| Formula | Space group | Method | Volume per atom [Å3/atom] | experimental value |
|---|---|---|---|---|
| Cu2GaAlTe4 | I-4 | r2SCAN meta-GGA | 27 | - |
| clinopyroxene CaZnGe2O6 | - | HSE06 hybrid DFT | 12 | volume = 12.01 Å³/atom (298 K, diffraction) |
| Rb2Sb3Te6 | C2/m | r2SCAN+rVV10 | 38 | - |
| Y2Zr2N3 | R-3m | r2SCAN meta-GGA | 15 | - |
| Co9Ge4H2 | Fmm2 | r2SCAN meta-GGA | 11 | - |
| Ba2W2N5 | C2/m | r2SCAN+rVV10 | 17 | - |
| CeTh3O8 | R-3m | HSE06 hybrid DFT | 14 | - |
| Rb2SnO3 | Cmcm | HSEsol | 19 | - |
| TbRhSb | Pnma | r2SCAN meta-GGA | 21 | - |
| Hf2CoAl3 | P63/mmc | r2SCAN meta-GGA | 16 | - |
| BaCu2SnSe4 | Ama2 | r2SCAN meta-GGA | 27 | volume = 26.37 Å³/atom (298 K, diffraction) |
| Mo3B | Cmcm | r2SCAN meta-GGA | 13 | - |